First-principles data

According to r²SCAN, rhombohedral AcCd2BiO6 (R3, rhombohedral) (R3-ordered, unlike-pair fraction 50%) has a volume of 14.7 Å³/atom. At the r²SCAN level, rhombohedral Mg5Be2Se3Te4 (R3m, rhombohedral) shows a volume of 27.3 Å³/atom. According to r²SCAN+D3(BJ), C6H6N2O4S (Cc) (at 1.5 GPa) has a volume of 9.3 Å³/atom. When C6H6N2O4S (Cc) at ambient pressure is measured, the volume is 10.65 Å³/atom (291 K, diffraction). According to r²SCAN, Mg2La3In (Cmmm) has a volume of 31.3 Å³/atom.